DFT results

Ru2TaTi(110) surface (P4/mmm), slab thickness = 6.5 Å / PET-OMat-S (machine-learned potential) / E_surf: 2.28 J/m2
diamond cubic Si(110) surface (Fd-3m), 3.9-Å-thick slab passivated with hydrogen / PBEsol / VBM depth below vacuum: 5.12 eV
hcp Cu (P63/mmc) / PBEsol / mean atomic volume: 11.2 Å³ per atom [experiment: Cu (Fm-3m): volume = 11.81 Å³/atom (diffraction)]
CdIn4MgO8 (F-43m) / r2SCAN / mean atomic volume: 13.4 Å³ per atom
face-centered cubic Ir, neutral O_{i} center, 27-atom simulation cell, with respect to the elemental phases / PBEsol / formation energy: 3.16 eV
Ta (Im-3m), (110) surface, 11.7 Å film / CHGNet 0.3.0 (machine-learned potential) / E_surf: 1.92 J/m2 [experiment: Ta (bcc, Im-3m): mean surface energy = 2.8 J/m²]
zincblende InSb (F-43m) / PBE (remark: doubtful: the k-mesh, or the interpolation on it, may be too coarse) / G_VRH: 16.62 GPa / aggregate Young's modulus Y (VRH): 43.32 GPa / second-order elastic constant C11: 51.88 GPa / second-order elastic constant C12: 29.11 GPa / second-order elastic constant C44: 21.41 GPa / VRH Poisson's ratio: 0.303 [experiment: shear modulus = 22.1 GPa (isotropic average of measured elastic constants), Young's modulus = 61.9 GPa (zincblende, isotropic polycrystal average), C11 = 64.7 GPa (single crystal, 298 K), C12 = 38 GPa, C44 = 30 GPa (cubic, single crystal, 298 K, adiabatic), Poisson's ratio = 0.27 (sphalerite)]
CaMgTe2(11-20) surface (P3m1), slab thickness = 4.7 Å / PBEsol / mean NN distance: 2.947 angstrom / slab thickness between the outermost nuclei: 1.932 angstrom / shortest interatomic contact: 2.896 angstrom